## rubidium copper vanadium sulfide (RbCu2VS4) in Ama2
MACE-MPA-0 (machine-learned potential) results
volume: 24.3 Å³ per atom
experiment: volume = 22.71 Å³/atom (293 K, diffraction)

## hafnium zirconium platinum sulfide (HfZrPt2S8) in C2/m
HSE06+D3(BJ) results
volume: 19.3 Å³ per atom

## ScAsS2 in P1
DFT-HSE06 results
volume: 24.1 Å³ per atom

## Sr6Te2S3Se in C2
DFT-PBEsol results
volume: 30.2 Å³ per atom